Relaxed structures from a DFT study of N on S's site in Sb2S3 (Pnma)

They can include metastable forms and reference structures, such as a clean host or a free molecule. Learned potentials proposed many of the starting structures, and made any amorphous part.

A periodic cell (NS35Sb24, charge +4, atomic moments summing to 0.7 μB), relaxed in r2SCAN+rVV10 with forces of up to 0.19 eV/Å left:
60
Lattice="0 0 -11.2231 0 -11.4668 0 -11.522 0 0" pbc="T T T"
Sb -5.823 -6.975 -10.653
N -0.039 -9.656 -10.487
Sb -9.71 -6.628 -10.481
Sb -1.894 -6.591 -10.484
S -5.752 -1.394 -10.185
S -9.581 -1.354 -10.073
S -1.938 -1.36 -10.045
S -10.098 -9.16 -9.83
S -1.495 -9.156 -9.817
S -5.775 -9.212 -9.59
S -7.895 -6.408 -8.864
Sb -7.627 -2.474 -8.858
S -3.689 -6.374 -8.831
Sb -11.509 -2.494 -8.831
Sb -3.885 -2.485 -8.844
S -0.031 -6.092 -8.685
S -11.491 -0.495 -7.282
S -7.634 -0.477 -7.316
S -3.859 -0.479 -7.299
Sb -3.814 -8.38 -7.156
Sb -0.012 -8.208 -7.17
Sb -7.718 -8.425 -7.096
S -1.916 -3.398 -6.561
S -9.529 -3.404 -6.546
S -5.742 -3.395 -6.535
S -5.769 -7.116 -6.242
S -9.588 -7.117 -5.943
S -1.938 -7.124 -5.933
Sb -9.587 -1.132 -5.588
Sb -5.733 -1.125 -5.583
Sb -1.911 -1.147 -5.548
Sb -11.488 -4.503 -4.841
Sb -7.657 -4.527 -4.815
Sb -3.791 -4.528 -4.834
S -0.035 -9.933 -4.736
S -7.747 -9.789 -4.582
S -3.836 -9.787 -4.564
S -3.832 -2.304 -3.768
S -11.495 -2.248 -3.844
S -7.601 -2.327 -3.701
Sb -9.707 -8.701 -3.532
Sb -1.877 -8.71 -3.505
Sb -5.759 -8.668 -3.134
S -5.705 -5.301 -3.076
S -9.592 -5.178 -3.088
S -1.863 -5.166 -3.09
S -1.975 -10.852 -1.966
S -9.595 -10.837 -1.98
S -5.8 -10.895 -1.869
Sb -5.731 -3.297 -1.603
Sb -9.531 -3.167 -1.605
Sb -1.908 -3.169 -1.583
S -7.693 -7.994 -1.074
S -3.902 -8.018 -1.1
Sb -0.035 -11.453 -0.553
S -7.704 -4.28 -0.264
S -11.484 -4.193 -0.27
Sb -7.692 -10.312 -0.154
S -3.687 -4.303 -0.227
Sb -3.93 -10.318 -0.132

A periodic cell (NS35Sb24, charge -1), relaxed in r2SCAN+rVV10 with forces of up to 0.10 eV/Å left:
60
Lattice="0 0 -11.2231 0 -11.4668 0 -11.522 0 0" pbc="T T T"
Sb -5.763 -6.923 -10.526
Sb -9.835 -6.881 -10.25
Sb -1.673 -6.866 -10.243
S -9.625 -1.467 -10.163
S -1.938 -1.461 -10.165
S -5.779 -1.446 -10.155
S -9.559 -9.241 -9.47
S -5.764 -9.158 -9.489
S -1.967 -9.23 -9.476
N -11.514 -6.703 -8.95
Sb -7.691 -2.55 -8.892
Sb -3.857 -2.549 -8.894
Sb -0.016 -2.538 -8.886
S -7.694 -6.221 -8.715
S -3.829 -6.215 -8.717
Sb -11.512 -8.15 -7.437
S -7.691 -0.528 -7.375
S -3.851 -0.528 -7.375
S -0.01 -0.525 -7.381
Sb -7.67 -8.193 -7.16
Sb -3.826 -8.188 -7.168
S -9.596 -3.429 -6.601
S -5.759 -3.424 -6.603
S -1.923 -3.423 -6.599
S -9.63 -7.09 -6.018
S -1.867 -7.086 -6.019
S -5.745 -7.114 -5.882
Sb -9.615 -1.151 -5.614
Sb -5.771 -1.151 -5.617
Sb -1.932 -1.147 -5.61
Sb -11.515 -4.56 -4.863
Sb -7.674 -4.564 -4.868
Sb -3.826 -4.563 -4.869
S -7.712 -9.985 -4.575
S -3.843 -9.994 -4.568
S -0.016 -10.075 -4.544
S -7.69 -2.291 -3.872
S -3.834 -2.287 -3.875
S -0.002 -2.289 -3.876
Sb -9.634 -8.963 -3.292
Sb -1.914 -8.969 -3.285
Sb -5.771 -8.919 -3.215
S -9.592 -5.216 -3.116
S -5.748 -5.183 -3.103
S -1.912 -5.216 -3.115
S -9.598 -10.97 -1.772
S -5.769 -10.992 -1.801
S -1.936 -10.975 -1.768
Sb -9.58 -3.22 -1.575
Sb -5.741 -3.168 -1.576
Sb -1.907 -3.22 -1.57
S -0.005 -8.065 -1.014
S -7.682 -8.038 -1.033
S -3.852 -8.033 -1.039
S -11.498 -4.333 -0.308
S -7.641 -4.284 -0.32
S -3.83 -4.291 -0.319
Sb -7.676 -10.28 -0.035
Sb -3.86 -10.27 -0.029
Sb -0.008 -10.309 -0.009

A periodic cell (NS35Sb24, charge +1), relaxed in r2SCAN+rVV10 with forces of up to 0.29 eV/Å left:
60
Lattice="0 0 -11.2231 0 -11.4668 0 -11.522 0 0" pbc="T T T"
Sb -3.782 -10.262 -11.199
Sb -5.56 -6.908 -10.587
Sb -9.31 -6.89 -10.518
S -1.943 -1.456 -10.207
S -9.642 -1.443 -10.19
S -5.813 -1.429 -10.204
Sb -1.792 -6.873 -9.768
S -5.718 -9.177 -9.582
S -1.932 -9.313 -9.437
S -9.71 -9.07 -9.414
Sb -7.711 -2.526 -8.908
Sb -3.871 -2.506 -8.911
Sb -0.033 -2.547 -8.93
S -7.545 -6.251 -8.786
S -3.923 -6.266 -8.657
N -0.879 -6.798 -7.826
S -7.708 -0.519 -7.388
S -3.863 -0.503 -7.392
S -0.015 -0.547 -7.393
Sb -11.344 -8.546 -7.259
Sb -7.614 -8.294 -7.227
Sb -3.871 -8.423 -7.076
S -9.602 -3.432 -6.623
S -5.768 -3.421 -6.631
S -1.954 -3.408 -6.636
S -1.792 -6.966 -6.379
S -9.566 -7.184 -6.117
S -5.746 -7.143 -5.938
Sb -9.623 -1.174 -5.615
Sb -1.944 -1.156 -5.63
Sb -5.802 -1.147 -5.635
Sb -11.515 -4.561 -4.872
Sb -7.686 -4.54 -4.883
Sb -3.854 -4.52 -4.888
S -7.668 -10.008 -4.654
S -3.84 -9.872 -4.605
S -11.519 -9.967 -4.5
S -7.693 -2.28 -3.9
S -3.852 -2.274 -3.869
S -0.021 -2.295 -3.894
Sb -5.775 -8.854 -3.436
Sb -9.603 -8.919 -3.305
S -1.913 -5.242 -3.152
Sb -1.782 -8.808 -3.054
S -9.609 -5.209 -3.143
S -5.764 -5.199 -3.135
S -9.516 -10.963 -1.825
S -5.794 -10.863 -1.796
S -1.924 -10.945 -1.822
Sb -1.901 -3.259 -1.576
Sb -9.614 -3.211 -1.566
Sb -5.743 -3.216 -1.589
S -11.498 -8.078 -1.163
S -3.722 -8.01 -0.995
S -7.741 -7.955 -0.938
S -11.501 -4.344 -0.322
S -7.69 -4.32 -0.318
S -3.833 -4.326 -0.323
Sb -7.582 -10.354 -0.074
Sb -11.488 -10.306 -0.128

A periodic cell (NS35Sb24, atomic moments summing to 0.7 μB), relaxed in r2SCAN+rVV10:
60
Lattice="0 0 -11.2231 0 -11.4668 0 -11.522 0 0" pbc="T T T"
Sb -5.765 -6.923 -10.527
Sb -9.837 -6.887 -10.253
Sb -1.688 -6.893 -10.246
S -9.627 -1.462 -10.168
S -1.942 -1.452 -10.169
S -5.781 -1.435 -10.167
S -5.755 -9.165 -9.484
S -9.568 -9.236 -9.447
S -1.951 -9.248 -9.435
N -0.002 -6.707 -8.96
Sb -7.692 -2.538 -8.895
Sb -3.857 -2.532 -8.897
Sb -0.018 -2.525 -8.88
S -7.702 -6.247 -8.715
S -3.823 -6.231 -8.715
Sb -0.002 -8.117 -7.437
S -7.69 -0.519 -7.377
S -3.855 -0.518 -7.377
S -0.009 -0.514 -7.376
Sb -7.672 -8.232 -7.169
Sb -3.84 -8.216 -7.181
S -9.596 -3.424 -6.604
S -5.764 -3.421 -6.601
S -1.927 -3.418 -6.601
S -9.636 -7.1 -6.053
S -1.865 -7.091 -6.053
S -5.752 -7.106 -5.927
Sb -9.617 -1.148 -5.615
Sb -5.777 -1.147 -5.622
Sb -1.934 -1.145 -5.61
Sb -7.676 -4.551 -4.861
Sb -3.834 -4.55 -4.865
Sb -11.516 -4.547 -4.86
S -7.696 -9.978 -4.563
S -3.836 -9.986 -4.557
S -11.517 -10.086 -4.537
S -7.694 -2.29 -3.866
S -3.834 -2.287 -3.868
S -0.004 -2.285 -3.873
Sb -9.618 -8.951 -3.287
Sb -1.9 -8.971 -3.281
Sb -5.756 -8.891 -3.218
S -9.592 -5.221 -3.117
S -5.755 -5.185 -3.106
S -1.912 -5.224 -3.119
S -9.583 -10.961 -1.774
S -5.761 -10.972 -1.797
S -1.931 -10.976 -1.767
Sb -9.585 -3.234 -1.567
Sb -5.748 -3.172 -1.57
Sb -1.914 -3.236 -1.567
S -0.01 -8.071 -1.001
S -7.677 -8.031 -1.035
S -3.847 -8.029 -1.044
S -11.507 -4.347 -0.293
S -7.643 -4.294 -0.311
S -3.841 -4.304 -0.315
Sb -11.519 -10.323 -0.003
Sb -7.661 -10.273 -0.032
Sb -3.856 -10.272 -0.039

A periodic cell (NS35Sb24, charge +3), relaxed in r2SCAN+rVV10 with forces of up to 0.39 eV/Å left:
60
Lattice="0 0 -11.2231 0 -11.4668 0 -11.522 0 0" pbc="T T T"
Sb -3.958 -10.251 -11.116
Sb -2.109 -6.93 -10.556
Sb -9.529 -6.674 -10.638
Sb -5.854 -6.805 -10.343
S -9.637 -1.381 -10.198
S -5.784 -1.367 -10.181
S -1.916 -1.329 -10.221
S -5.79 -9.169 -9.492
S -1.928 -9.152 -9.481
S -9.842 -9.698 -9.424
N -10.113 -8.145 -9.242
Sb -7.699 -2.47 -8.878
Sb -0.034 -2.458 -8.935
Sb -3.843 -2.423 -8.9
S -7.739 -6.252 -8.696
S -3.901 -6.246 -8.72
S -7.714 -0.469 -7.365
S -3.841 -0.44 -7.36
Sb -3.767 -8.337 -7.303
S -0.05 -0.507 -7.338
Sb -7.707 -8.305 -7.076
Sb -11.445 -8.601 -6.793
S -5.766 -3.386 -6.663
S -9.607 -3.408 -6.617
S -1.936 -3.41 -6.615
S -1.797 -7.128 -6.14
S -5.765 -7.216 -5.969
S -9.625 -7.13 -5.892
Sb -9.61 -1.169 -5.603
Sb -5.777 -1.155 -5.613
Sb -1.948 -1.163 -5.617
Sb -7.673 -4.506 -4.863
Sb -3.839 -4.521 -4.867
Sb -0.004 -4.498 -4.848
S -7.685 -9.929 -4.563
S -3.85 -9.935 -4.492
S -0.026 -9.931 -4.52
S -3.881 -2.266 -3.884
S -7.679 -2.249 -3.872
S -0.002 -2.257 -3.833
Sb -5.782 -8.751 -3.415
Sb -9.588 -8.788 -3.235
Sb -1.988 -8.762 -3.238
S -9.591 -5.181 -3.109
S -5.765 -5.181 -3.125
S -1.94 -5.182 -3.123
S -9.664 -10.934 -1.832
S -1.91 -10.865 -1.813
S -5.784 -10.741 -1.756
Sb -9.611 -3.175 -1.585
Sb -5.734 -3.201 -1.57
Sb -1.938 -3.175 -1.568
S -11.485 -7.956 -1.036
S -3.791 -7.926 -0.937
S -7.903 -7.993 -0.806
S -7.655 -4.263 -0.29
S -3.816 -4.308 -0.271
S -0.017 -4.244 -0.314
Sb -0.079 -10.259 -0.212
Sb -7.746 -10.409 -0.019

A periodic cell (NS35Sb24, charge +3, atomic moments summing to 1.3 μB), relaxed in r2SCAN+rVV10 with forces of up to 0.32 eV/Å left:
60
Lattice="0 0 -11.2231 0 -11.4668 0 -11.522 0 0" pbc="T T T"
Sb -11.477 -10.297 -11.185
S -11.435 -4.344 -11.018
Sb -9.484 -6.955 -10.81
Sb -2.006 -6.96 -10.765
Sb -5.748 -6.808 -10.351
N -11.392 -5.785 -10.326
S -5.808 -1.413 -10.169
S -1.946 -1.4 -10.056
S -9.646 -1.394 -10.033
S -9.668 -9.057 -9.571
S -1.824 -9.082 -9.551
S -5.768 -9.126 -9.498
Sb -7.724 -2.551 -8.927
Sb -3.873 -2.549 -8.947
S -7.729 -6.206 -8.781
S -3.799 -6.229 -8.78
Sb -0.042 -2.484 -8.724
Sb -3.779 -8.264 -7.255
Sb -7.689 -8.229 -7.26
S -3.917 -0.551 -7.332
S -7.652 -0.547 -7.315
S -0.036 -0.484 -7.229
Sb -11.48 -8.607 -6.719
S -9.585 -3.455 -6.531
S -1.985 -3.461 -6.523
S -5.776 -3.497 -6.348
S -1.806 -7.099 -6.082
S -5.725 -7.174 -5.996
S -9.642 -7.106 -6.012
Sb -5.791 -1.097 -5.709
Sb -9.64 -1.211 -5.51
Sb -1.941 -1.2 -5.537
Sb -0.031 -4.576 -4.836
Sb -7.685 -4.64 -4.725
Sb -3.911 -4.644 -4.736
S -7.674 -10.005 -4.602
S -3.832 -10.017 -4.623
S -0.019 -10.016 -4.54
S -0.025 -2.284 -3.846
S -7.828 -2.395 -3.62
S -3.734 -2.407 -3.594
Sb -5.752 -8.939 -3.407
Sb -9.498 -8.926 -3.195
Sb -2.007 -8.939 -3.216
S -9.692 -5.306 -2.981
S -1.848 -5.315 -2.988
S -5.785 -5.241 -2.999
S -9.568 -10.986 -1.787
S -1.937 -10.977 -1.777
S -5.713 -10.93 -1.773
Sb -2.059 -3.197 -1.752
Sb -9.499 -3.206 -1.706
Sb -5.77 -3.14 -1.522
S -7.626 -8.074 -1.163
S -11.503 -8.095 -1.147
S -3.838 -8.046 -1.067
S -7.69 -4.22 -0.281
S -3.844 -4.221 -0.293
Sb -7.622 -10.316 -0.05
Sb -3.811 -10.323 -0.014

A periodic cell (NS35Sb24, charge +2, atomic moments summing to 0.7 μB), relaxed in r2SCAN+rVV10 with forces of up to 0.30 eV/Å left:
60
Lattice="0 0 -11.2231 0 -11.4668 0 -11.522 0 0" pbc="T T T"
Sb -7.804 -10.369 -11.186
Sb -3.979 -10.27 -11.22
Sb -2.04 -6.996 -10.59
Sb -9.566 -6.696 -10.55
Sb -5.827 -6.794 -10.366
S -9.632 -1.398 -10.174
S -5.78 -1.371 -10.169
S -1.947 -1.355 -10.195
S -1.916 -9.187 -9.488
S -5.796 -9.141 -9.494
S -9.797 -9.723 -9.385
N -10.099 -8.138 -9.151
Sb -7.692 -2.482 -8.867
Sb -3.858 -2.457 -8.898
Sb -0.046 -2.476 -8.916
S -3.878 -6.23 -8.765
S -7.687 -6.152 -8.707
S -7.693 -0.481 -7.351
S -3.85 -0.465 -7.356
Sb -3.77 -8.296 -7.321
S -0.051 -0.519 -7.335
Sb -7.696 -8.205 -7.151
Sb -11.402 -8.562 -6.878
S -9.602 -3.408 -6.611
S -5.769 -3.394 -6.627
S -1.936 -3.41 -6.599
S -1.756 -7.086 -6.226
S -5.752 -7.17 -5.981
S -9.624 -7.094 -5.911
Sb -9.611 -1.165 -5.598
Sb -1.955 -1.161 -5.6
Sb -5.776 -1.143 -5.61
Sb -3.842 -4.524 -4.857
Sb -7.671 -4.505 -4.847
Sb -0.003 -4.502 -4.831
S -7.693 -9.932 -4.593
S -3.875 -9.886 -4.578
S -0.017 -9.94 -4.537
S -3.865 -2.27 -3.87
S -7.69 -2.246 -3.86
S -0.003 -2.248 -3.831
Sb -5.801 -8.763 -3.44
Sb -9.602 -8.841 -3.227
Sb -1.985 -8.82 -3.235
S -9.596 -5.172 -3.092
S -5.761 -5.159 -3.104
S -1.93 -5.178 -3.106
S -2.014 -10.903 -1.861
S -9.62 -10.954 -1.83
S -5.804 -10.742 -1.783
Sb -9.607 -3.161 -1.579
Sb -5.735 -3.163 -1.557
Sb -1.933 -3.161 -1.566
S -11.504 -8.057 -1.005
S -3.78 -7.92 -0.961
S -7.945 -7.971 -0.758
S -3.824 -4.285 -0.28
S -7.65 -4.243 -0.293
S -0.019 -4.23 -0.311
Sb -0.103 -10.385 -0.142

A periodic cell (NS35Sb24, charge +5), relaxed in r2SCAN+rVV10 with forces of up to 0.17 eV/Å left:
60
Lattice="0 0 -11.2231 0 -11.4668 0 -11.522 0 0" pbc="T T T"
Sb -6.076 -6.783 -10.535
Sb -9.749 -6.955 -10.359
S -5.839 -1.33 -10.187
S -9.648 -1.398 -10.147
S -1.946 -1.323 -10.112
S -5.728 -9.039 -9.563
S -1.735 -8.634 -9.543
S -9.721 -9.255 -9.431
Sb -7.715 -2.532 -9.011
N -0.579 -7.388 -8.885
Sb -0.063 -2.524 -8.881
Sb -3.875 -2.421 -8.89
S -7.786 -6.252 -8.724
S -1.416 -6.167 -8.086
Sb -11.368 -8.808 -7.277
Sb -7.647 -8.378 -7.299
S -11.519 -0.578 -7.264
S -7.726 -0.647 -7.27
S -3.928 -0.487 -7.273
Sb -3.856 -8.739 -6.971
S -1.984 -3.405 -6.57
S -9.663 -3.574 -6.478
S -5.747 -3.547 -6.476
S -1.909 -7.12 -6.271
S -9.666 -7.308 -6.18
S -5.674 -7.205 -6.147
Sb -5.843 -1.229 -5.561
Sb -9.634 -1.254 -5.542
Sb -1.949 -1.205 -5.517
Sb -11.45 -4.564 -4.844
Sb -3.957 -4.519 -4.824
S -7.658 -10.046 -4.652
Sb -7.7 -4.668 -4.741
S -11.493 -10.031 -4.572
S -3.905 -9.92 -4.649
S -7.717 -2.392 -3.78
S -0.082 -2.356 -3.77
S -3.817 -2.332 -3.715
Sb -9.576 -8.874 -3.46
Sb -5.856 -8.713 -3.546
Sb -1.825 -8.893 -3.242
S -9.648 -5.266 -3.049
S -5.777 -5.262 -3.026
S -1.933 -5.342 -2.744
S -2.005 -10.914 -1.871
S -9.571 -10.796 -1.76
S -5.772 -10.726 -1.787
Sb -9.631 -3.22 -1.558
Sb -5.789 -3.201 -1.575
Sb -1.939 -3.109 -1.5
S -3.901 -7.887 -1.309
S -0.003 -7.971 -1.232
S -7.859 -7.812 -0.815
Sb -1.999 -6.428 -0.41
S -7.698 -4.297 -0.248
S -3.847 -4.212 -0.156
S -0.002 -4.238 -0.151
Sb -3.936 -10.103 -0.148
Sb -7.688 -10.3 -0.034
Sb -0.126 -10.215 -0.028

A periodic cell (NS35Sb24, charge +4, atomic moments summing to 0.6 μB), relaxed in r2SCAN+rVV10 with forces of up to 0.41 eV/Å left:
60
Lattice="0 0 -11.2231 0 -11.4668 0 -11.522 0 0" pbc="T T T"
Sb -11.505 -10.374 -11.189
Sb -7.642 -10.337 -11.174
Sb -3.848 -10.349 -11.178
Sb -2.008 -7.09 -10.574
Sb -9.467 -7.077 -10.542
Sb -5.747 -6.847 -10.311
S -5.79 -1.483 -10.249
S -1.903 -1.58 -10.13
S -9.663 -1.509 -10.1
N -11.211 -4.366 -9.798
S -5.739 -9.182 -9.476
S -9.645 -9.246 -9.443
S -1.848 -9.239 -9.44
Sb -7.734 -2.627 -8.952
Sb -3.852 -2.636 -8.956
S -7.668 -6.279 -8.707
S -3.821 -6.278 -8.721
Sb -11.514 -2.516 -8.684
S -7.635 -0.578 -7.415
S -3.933 -0.578 -7.422
S -0.069 -0.413 -7.351
Sb -7.679 -8.328 -7.168
Sb -3.757 -8.322 -7.189
S -9.762 -3.384 -6.869
S -1.875 -3.424 -6.773
Sb -11.467 -8.64 -6.685
S -5.783 -3.524 -6.442
S -1.787 -7.124 -6.06
S -9.619 -7.147 -5.997
S -5.722 -7.218 -5.938
Sb -5.796 -1.126 -5.751
Sb -9.677 -1.195 -5.671
Sb -1.968 -1.207 -5.654
Sb -3.931 -4.628 -4.793
Sb -0.043 -4.616 -4.764
Sb -7.631 -4.667 -4.736
S -7.676 -10.029 -4.58
S -3.842 -10.026 -4.581
S -0.002 -10.058 -4.503
S -0.016 -2.281 -3.924
S -7.864 -2.384 -3.782
S -3.743 -2.374 -3.766
Sb -5.756 -8.889 -3.471
Sb -9.546 -8.96 -3.155
Sb -1.97 -8.948 -3.157
S -5.781 -5.214 -3.084
S -9.689 -5.281 -3.013
S -1.837 -5.237 -2.995
S -9.547 -11.013 -1.752
S -1.949 -11 -1.767
S -5.745 -10.814 -1.719
Sb -9.491 -3.145 -1.749
Sb -2.087 -3.078 -1.727
Sb -5.775 -3.057 -1.45
S -11.513 -8.151 -1.075
S -7.757 -8.005 -0.949
S -3.74 -8.006 -0.948
S -7.682 -4.259 -0.367
S -3.861 -4.274 -0.378
S -0.003 -4.386 -0.121

A periodic cell (NS35Sb24, charge +5), relaxed in r2SCAN+rVV10 with forces of up to 0.39 eV/Å left:
60
Lattice="0 0 -11.2231 0 -11.4668 0 -11.522 0 0" pbc="T T T"
Sb -0.006 -10.365 -11.217
Sb -1.957 -6.966 -10.585
Sb -9.647 -6.931 -10.516
Sb -5.78 -6.783 -10.323
S -5.741 -1.47 -10.108
S -1.84 -1.42 -10.06
S -9.676 -1.389 -9.994
S -5.81 -9.197 -9.682
S -9.648 -9.154 -9.411
S -1.888 -9.149 -9.378
Sb -11.514 -2.907 -9.368
Sb -7.706 -2.598 -8.858
Sb -3.781 -2.592 -8.865
S -0.028 -6.145 -8.838
S -7.663 -6.254 -8.701
S -3.908 -6.267 -8.717
Sb -0.024 -8.162 -7.485
S -3.782 -0.55 -7.333
S -7.665 -0.538 -7.328
Sb -7.689 -8.292 -7.151
Sb -3.855 -8.315 -7.178
S -9.617 -3.505 -6.642
S -1.831 -3.507 -6.594
S -5.724 -3.437 -6.58
S -1.889 -7.278 -6.013
S -9.659 -7.231 -6.014
S -5.758 -7.184 -5.868
Sb -5.721 -1.103 -5.733
S -11.062 -10.047 -5.472
Sb -9.43 -1.376 -5.517
Sb -2.01 -1.358 -5.466
Sb -7.602 -4.608 -4.877
Sb -3.838 -4.61 -4.873
N -0.854 -10.34 -4.782
Sb -11.499 -4.636 -4.837
S -3.936 -10.03 -4.55
S -7.705 -9.963 -4.498
S -7.724 -2.259 -3.901
S -3.733 -2.267 -3.883
S -11.485 -2.374 -3.778
Sb -5.772 -8.833 -3.365
Sb -2.03 -9.134 -3.214
S -9.522 -5.259 -3.071
S -1.922 -5.266 -3.084
S -5.733 -5.046 -3.114
Sb -9.448 -8.903 -2.986
S -9.705 -11.06 -1.818
S -1.887 -11.137 -1.784
S -5.785 -10.975 -1.797
Sb -9.516 -3.21 -1.68
Sb -1.943 -3.208 -1.668
Sb -5.729 -3.099 -1.352
S -3.685 -8.16 -1.202
S -7.83 -8.135 -1.177
S -0.025 -8.06 -0.973
S -11.475 -4.307 -0.339
S -7.64 -4.261 -0.254
S -3.814 -4.274 -0.272
Sb -7.628 -10.395 -0.069
Sb -3.917 -10.388 -0.118

A periodic cell (NS35Sb24, charge +1), relaxed in r2SCAN+rVV10 with forces of up to 0.60 eV/Å left:
60
Lattice="0 0 -11.2231 0 -11.4668 0 -11.522 0 0" pbc="T T T"
Sb -5.753 -7.001 -10.561
Sb -9.557 -6.928 -10.504
Sb -1.919 -6.93 -10.513
S -5.804 -1.515 -10.105
S -1.896 -1.455 -10.103
S -9.707 -1.438 -10.056
S -9.59 -9.2 -9.527
S -5.749 -9.241 -9.525
S -1.911 -9.199 -9.53
Sb -0.034 -2.973 -9.402
S -11.511 -6.076 -8.872
Sb -3.833 -2.609 -8.88
S -3.799 -6.29 -8.761
Sb -7.757 -2.608 -8.845
S -7.7 -6.287 -8.749
Sb -11.503 -8.246 -7.411
S -7.742 -0.54 -7.355
S -3.822 -0.545 -7.373
Sb -7.676 -8.308 -7.215
Sb -3.808 -8.299 -7.212
S -5.769 -3.424 -6.628
S -1.866 -3.353 -6.569
S -9.672 -3.33 -6.566
S -5.738 -7.2 -5.958
S -11.498 -10.486 -5.869
S -9.634 -7.283 -5.936
S -1.849 -7.28 -5.926
Sb -5.775 -1.105 -5.752
Sb -9.452 -1.151 -5.364
Sb -2.087 -1.174 -5.394
Sb -7.668 -4.583 -4.884
Sb -3.827 -4.595 -4.88
Sb -11.515 -4.515 -4.941
S -7.747 -10.106 -4.623
S -3.811 -10.097 -4.618
N -0.007 -9.832 -4.279
S -7.633 -2.309 -3.843
S -3.877 -2.314 -3.835
S -0.014 -2.321 -3.754
Sb -9.751 -8.989 -3.411
Sb -1.787 -8.991 -3.429
Sb -5.77 -9.042 -3.323
S -9.585 -5.2 -3.124
S -5.76 -5.175 -3.14
S -1.939 -5.192 -3.123
S -9.598 -11.015 -1.841
S -5.759 -11.045 -1.798
S -1.914 -11.018 -1.837
Sb -9.504 -3.155 -1.707
Sb -2.01 -3.124 -1.714
Sb -5.762 -3.205 -1.461
S -11.508 -8.087 -1.131
S -7.645 -8.079 -1.067
S -3.868 -8.086 -1.073
S -11.512 -4.248 -0.431
S -7.682 -4.329 -0.309
S -3.83 -4.305 -0.303
Sb -7.684 -10.336 -0.069
Sb -3.83 -10.332 -0.061
Sb -0.003 -10.346 -0.149

A periodic cell (NS71Sb48, charge +4, atomic moments summing to 0.6 μB), relaxed in r2SCAN+rVV10:
120
Lattice="0 11.4668 -11.2231 0 -11.4668 -11.2231 -11.522 0 -11.2231" pbc="T T T"
Sb -9.399 -1.271 -27.883
Sb -11.506 -4.546 -27.256
S -7.625 1.507 -26.978
S -7.685 -2.22 -26.317
S -11.518 -2.298 -26.208
Sb -9.549 2.623 -25.58
S -9.563 -5.192 -25.519
S -9.604 6.262 -25.53
S -9.635 0.485 -24.333
S -5.657 0.536 -24.228
Sb -9.607 -3.178 -23.978
Sb -5.77 -3.132 -23.91
S -11.52 3.395 -23.584
S -7.729 3.402 -23.608
S -11.518 -7.955 -23.383
S -11.52 7.224 -22.81
S -7.67 7.257 -22.759
S -11.513 -4.28 -22.738
S -7.677 -4.276 -22.691
Sb -11.519 -10.266 -22.497
Sb -7.685 1.194 -22.468
Sb -3.88 1.162 -22.515
Sb -9.572 -6.861 -21.7
Sb -9.584 4.564 -21.682
Sb -5.735 4.599 -21.653
S -9.585 -1.41 -21.394
S -5.717 -1.428 -21.361
S -1.818 -1.368 -21.201
S -9.683 10.1 -21.21
S -9.597 2.262 -20.8
S -5.837 2.276 -20.791
Sb -11.509 8.524 -20.621
S -9.685 -9.043 -20.505
S -1.828 2.422 -20.502
Sb -7.667 -2.548 -20.158
Sb -11.506 -2.501 -20.135
Sb -3.787 -2.538 -20.076
Sb -7.71 8.937 -20.073
S -3.797 -6.246 -19.951
S -11.519 5.157 -19.975
S -7.716 5.222 -19.954
S -7.587 -6.239 -19.922
S -3.935 5.225 -19.928
S -11.51 -0.492 -18.596
S -7.704 -0.491 -18.634
Sb 0 3.425 -18.634
S -3.873 -0.509 -18.539
S -7.64 10.967 -18.542
Sb -7.665 -8.273 -18.367
Sb -11.513 3.166 -18.355
Sb -7.705 3.205 -18.38
Sb -3.85 3.197 -18.363
S -9.588 -3.435 -17.816
S -5.783 -3.408 -17.8
S -1.867 -3.409 -17.816
S -9.645 8.076 -17.816
S -5.724 8.067 -17.804
S -9.585 -7.178 -17.163
S -1.882 -7.136 -17.152
S -9.624 4.33 -17.152
S -1.941 4.31 -17.169
S -5.691 -7.144 -17.124
S -5.825 4.326 -17.125
Sb -9.609 -1.155 -16.855
Sb -5.839 -1.09 -16.938
S -0.051 1.291 -16.922
Sb -5.659 10.384 -16.938
Sb -2.089 -1.287 -16.662
Sb -11.512 -4.556 -16.115
Sb -7.64 -4.533 -16.078
Sb -7.673 6.903 -16.055
Sb -3.859 6.932 -16.081
Sb -3.825 -4.585 -16.047
S -3.771 -10 -15.809
S -11.517 1.466 -15.811
S -7.74 1.466 -15.81
S -3.89 1.511 -15.752
N -0.018 1.849 -15.475
S -11.513 -2.303 -15.079
S -3.805 -2.229 -15.1
S -7.704 -2.295 -15.019
S -3.805 9.176 -15.029
Sb -5.702 -8.882 -14.557
Sb -5.816 2.589 -14.558
Sb -1.894 -8.889 -14.542
Sb -9.621 2.578 -14.547
Sb -1.973 2.632 -14.352
S -1.933 -5.195 -14.293
S -5.687 -5.126 -14.305
S -5.817 6.344 -14.31
S -1.906 6.271 -14.309
S -1.888 0.491 -13.108
S -1.875 -10.915 -12.995
Sb -9.504 -3.116 -12.976
S -5.854 0.54 -13.003
S -9.634 0.552 -12.996
Sb -2.003 8.357 -12.97
Sb -1.901 -3.177 -12.752
Sb -5.739 -3.138 -12.686
S -3.797 3.404 -12.371
S -3.771 -8.001 -12.165
S -7.745 3.471 -12.161
S -3.831 -4.275 -11.462
S -3.837 7.261 -11.539
Sb -0.003 1.122 -11.343
Sb -7.641 1.164 -11.296
Sb -3.842 1.193 -11.238
Sb -1.94 -6.865 -10.48
Sb -1.929 4.562 -10.464
Sb -5.779 4.6 -10.422
S -1.91 -1.412 -10.172
S -5.782 -1.434 -10.142
S -5.682 2.277 -9.559
S -1.917 2.263 -9.573
Sb -3.827 -2.55 -8.937
S -0.001 -6.015 -8.743
S -3.796 -0.488 -7.416
Sb -3.803 3.203 -7.152
S -1.913 -3.434 -6.597
Sb -1.889 -1.154 -5.64
